TbZnB5O10 (P21/c): calculated and measured properties

Volume. Calculations give 8.92 Å³/atom with r2SCAN. Measurements give 9.00 Å³/atom (diffraction).